Within GGA-PBEsol, Sb6GaP3As4 (R3m) (using the In6GaP3As4 cell parameters) is found to have a lowest zone-center optical phonon frequency (negative if imaginary) of -34.54 cm^-1.

ScPdAg (I4mm) was studied in GGA-PBEsol, where its lowest zone-center optical phonon frequency (negative if imaginary) equals 127.5 cm^-1, its ρ_ab (phonon-limited, 300 K) equals 16.38 uOhm cm, its phonon-induced electrical resistivity in the c direction at 300 K equals 15.53 uOhm cm, its total EPC strength λ equals 0.270 and its conduction-electron mean free path at 300 K equals 8.103 nm.

Within PET-MAD-S 1.6 (machine-learned potential), WMo2 (P-1) (+3% equibiaxial strain in (010), other strain components zero) is found to have a lowest zone-center optical phonon frequency (negative if imaginary) of 95.75 cm^-1.

NaRa2O6Br (Fm-3m) was studied in PET-MAD-S 1.6+D3(BJ) (machine-learned potential), where its lowest zone-center optical phonon frequency (negative if imaginary) equals 96.97 cm^-1.

Within r²SCAN, Cu2SiS3 (Cmc21) (-2% (001) biaxial strain) is found to have a lowest zone-center optical phonon frequency (negative if imaginary) of 72.43 cm^-1.

Co2RhNi3Mg6 (Immm) (+2% biaxial strain in the (001) plane) was studied in GGA-PBEsol, where its lowest zone-center optical phonon frequency (negative if imaginary) equals 64.19 cm^-1.

Mg4SnSiO8 (F-43m) was studied in r²SCAN, where its lowest zone-center optical phonon frequency (negative if imaginary) equals 168.5 cm^-1, its directionally averaged lattice thermal conductivity κ_L at 300 K equals 11.39 W/(m K) and its κ_l,avg (300 K, no isotope scattering) equals 11.63 W/(m K).

Within SOGGA11, SrNb2Si2C (P4/mmm) is found to have a lowest zone-center optical phonon frequency (negative if imaginary) of 123.2 cm^-1.

2H-germanium was studied in r²SCAN, where its lowest zone-center optical phonon frequency (negative if imaginary) equals 58.51 cm^-1, its directionally averaged lattice thermal conductivity κ_L at 300 K equals 48.95 W/(m K), its κ_L perpendicular to c at 300 K equals 50.31 W/(m K), its κ_L,c(300 K) equals 46.23 W/(m K) and its κ_l,avg (300 K, no isotope scattering) equals 55.56 W/(m K). As measured, Ge (Fd-3m) has a thermal conductivity of 60 W/(m K) (300 K, handbook value) and a thermal conductivity of 59 W/(m K) (300 K). As measured, Ge (phase not stated) has a thermal conductivity of 60 W/(m K) (300 K, n-type, resistivity 1.89e-6 ohm m).

Within r²SCAN, SrAl2C2 (P-3m1) (-0.5% (0001) biaxial strain) is found to have a lowest zone-center optical phonon frequency (negative if imaginary) of 144.7 cm^-1, a directionally averaged lattice thermal conductivity κ_L at 300 K of 22.15 W/(m K), a κ_L perpendicular to c at 300 K of 25.76 W/(m K), a κ_L,c(300 K) of 14.93 W/(m K) and a κ_l,avg (300 K, no isotope scattering) of 22.35 W/(m K).

BaZnS2O8 (R-3) was studied in GGA-PBEsol, where its lowest zone-center optical phonon frequency (negative if imaginary) equals 87.84 cm^-1, its average high-frequency dielectric constant equals 3.039, its long-wavelength index of refraction (isotropic average) equals 1.743 and its Δn (n_e − n_o) equals -0.028.

KHI2 (I4/mcm) was studied in sX-LDA, where its lowest zone-center optical phonon frequency (negative if imaginary) equals 28.55 cm^-1.

Within GGA-PBEsol, FrAu2CuTe2 (C2/m) is found to have a lowest zone-center optical phonon frequency (negative if imaginary) of -36.77 cm^-1.

InZn2Sn (Fm-3m) was studied in HSE, where its lowest zone-center optical phonon frequency (negative if imaginary) equals 65.94 cm^-1.

Within r²SCAN, Mg4As2O (I4/mmm) is found to have a lowest zone-center optical phonon frequency (negative if imaginary) of 125.2 cm^-1.

Within GGA-PBEsol, In2Al2AsP3 (P3m1) is found to have a lowest zone-center optical phonon frequency (negative if imaginary) of 41.64 cm^-1.

Within GGA-PBEsol, Ca5Se4Te (Immm) is found to have a lowest zone-center optical phonon frequency (negative if imaginary) of 65.62 cm^-1, an average high-frequency dielectric constant of 6.083 and a long-wavelength index of refraction (isotropic average) of 2.466.

Within PET-OMAD-S (machine-learned potential), Y2Ir2In (Immm) (-1.5% biaxial strain in the (100) plane) is found to have a lowest zone-center optical phonon frequency (negative if imaginary) of 87.50 cm^-1.

Al2Se2ClBr (Cm) (on the lattice of Al2Te2ClBr) was studied in PET-OMAD-S+D3(BJ) (machine-learned potential), where its lowest zone-center optical phonon frequency (negative if imaginary) equals 36.51 cm^-1.

Within r²SCAN, SrMg2P2 (P-3m1) (+2.4% uniaxial strain along [0001]) is found to have a lowest zone-center optical phonon frequency (negative if imaginary) of 121.2 cm^-1, a directionally averaged lattice thermal conductivity κ_L at 300 K of 6.732 W/(m K), a κ_L perpendicular to c at 300 K of 7.519 W/(m K), a κ_L,c(300 K) of 5.159 W/(m K) and a κ_l,avg (300 K, no isotope scattering) of 6.835 W/(m K).

Within r²SCAN, Au2In2BiSb (P-4m2) (+1% biaxial strain in the (001) plane) is found to have a lowest zone-center optical phonon frequency (negative if imaginary) of 37.66 cm^-1.

Within r²SCAN, Hf2Mo2CN2 (Imm2) is found to have a lowest zone-center optical phonon frequency (negative if imaginary) of 59.50 cm^-1.

Within HSE, L12 NbZn3 (Pm-3m) is found to have a lowest zone-center optical phonon frequency (negative if imaginary) of 155.0 cm^-1.

Zn2SiGeSe6 (R3) (-1.5% uniaxial strain parallel to [0001]) was studied in r2SCAN+D3(BJ), where its lowest zone-center optical phonon frequency (negative if imaginary) equals 58.46 cm^-1.

Within MACE-MPA-0+D3(BJ) (machine-learned potential), B7As2Sb5 (R3m) is found to have a lowest zone-center optical phonon frequency (negative if imaginary) of 43.44 cm^-1.

Within HISS, Li2GaF5 (P4/mmm) is found to have a lowest zone-center optical phonon frequency (negative if imaginary) of -291.4 cm^-1.

WPdNi2Ge2 (P4mm) was studied in HSE, where its lowest zone-center optical phonon frequency (negative if imaginary) equals 91.61 cm^-1.

GaAl4N2P3 (I-4m2) (-0.8% biaxial strain in the (001) plane) was studied in GGA-PBEsol, where its lowest zone-center optical phonon frequency (negative if imaginary) equals 85.80 cm^-1.

Within PET-MAD-S 1.6 (machine-learned potential), Rb2KAt3 (P-3m1) is found to have a lowest zone-center optical phonon frequency (negative if imaginary) of 27.77 cm^-1.

AgHg2ScSe3S (Cm) was studied in r²SCAN, where its lowest zone-center optical phonon frequency (negative if imaginary) equals 17.97 cm^-1.

Within PET-MAD-S 1.6 (machine-learned potential), CsScCdF6 (P312) is found to have a lowest zone-center optical phonon frequency (negative if imaginary) of 61.04 cm^-1.

Nb6IrNi (Pm-3) was studied in HSE, where its lowest zone-center optical phonon frequency (negative if imaginary) equals 108.6 cm^-1.